Compound, Symmetry, Case, Method, Remark, Result, experimental value
cubic K3Bi, Fm-3m, at 1.5 GPa, DFT (LDA), -, effective mass of electrons 0.09 m₀, -
sodium yttrium sulfide, #166, on the lattice of NaInS2, DFT (PBEsol), without LO-TO splitting, highest-frequency Γ mode without LO–TO splitting 295 cm⁻¹, "unstrained NaYS2 (R-3m): highest zone-centre phonon 279 cm⁻¹ (powder, Raman)"
Y-Cu compound YCu, #221, -, DFT (LDA), -, density of electronic states g(E) within roughly 0.2 eV on either side of the Fermi level 0.560 states/eV per atom; ⟨vF⟩ 6.055 10⁵ m/s, -
breithauptite (NiSb), P63/mmc, -, DFT (r2SCAN), -, cell volume per atom 17.1 Å³ per atom, volume 17.28 Å³/atom (diffraction)
NiAs-type CuSn, #194, +2% uniaxial strain along [0001], DFT (r2SCAN), -, cell volume per atom 18.8 Å³ per atom, unstrained CuSn (P63/mmc): volume 19.33 Å³/atom (diffraction)
CrB-type YSi, Cmcm, -, optB88-vdW, -, density of electronic states g(E) within roughly 0.2 eV on either side of the Fermi level 0.525 states/eV per atom, -
GeSiC2, #160, -, DFT (PBEsol), -, GH 148.4 GPa; polycrystalline Young's modulus (Hill) 350.0 GPa; elastic stiffness coefficient c11 426.2 GPa; elastic stiffness coefficient c12 75.62 GPa; elastic stiffness coefficient c13 42.25 GPa, -
beryllium telluride, #216, +3.6% biaxial strain in the (110) plane, DFT (PBEsol), -, density 4.864 g/cc; avg. NN distance rNN 2.452 Å; smallest first-neighbour distance of tellurium 2.452 Å; longest center-to-vertex distance in the Te coordination polyhedron 2.499 Å; strain perpendicular to the (110) plane -1.524 %, "unstrained BeTe (zincblende, F-43m): density 5.09 g/cm³ (calculated (X-ray) density)"